According to PBE+U, TlNiO3 (Pnma) has a lattice parameter a of 5.458 Å, a cell length b of 7.788 Å and a lattice parameter c of 5.311 Å.
According to r²SCAN, Dion–Jacobson layered perovskite CsLaNb2O7 has a lattice parameter a of 3.900 Å, a lattice parameter c of 11.36 Å, a D_calc of 5.474 g/cc and a mean nearest-neighbor separation of 2.113 Å. Experiment gives CsLaNb2O7 (P4/mmm) a = 3.908, c = 11.16 Å (296 K, diffraction).